ReO2 (Pbcn): theory against experiment

Density. Calculations give 11.39 g/cm³ with DFT (PBE), 11.97 g/cm³ with DFT-LDA, 11.73 g/cm³ with DFT (PBEsol), 11.68 g/cm³ with r2SCAN+rVV10 and 11.61 g/cm³ with r2SCAN meta-GGA. Experiment gives 11.4 g/cm³ (orthorhombic, 298 K) and 11.61 g/cm³ (orthorhombic, from unit cell, X-ray).

Volume. Calculations give 10.09 Å³/atom with DFT-LDA, 10.32 Å³/atom with r2SCAN+rVV10, 10.4 Å³/atom with r2SCAN meta-GGA, 10.29 Å³/atom with DFT (PBEsol) and 10.61 Å³/atom with DFT (PBE). Experiment gives 10.41 Å³/atom (diffraction).

Debye temperature. Calculations give 576 K with r2SCAN meta-GGA. Measurements give 560 K (by low-temperature heat capacity, on a single crystal).

Formation energy. Calculations give -1.882 eV/atom with DFT-LDA, -1.461 eV/atom with DFT (PBE), -1.699 eV/atom with r2SCAN+rVV10, -1.644 eV/atom with r2SCAN meta-GGA and -1.578 eV/atom with DFT (PBEsol). Experiment gives -449 kJ/mol, or -1.55 eV/atom (formation enthalpy, orthorhombic, 298 K).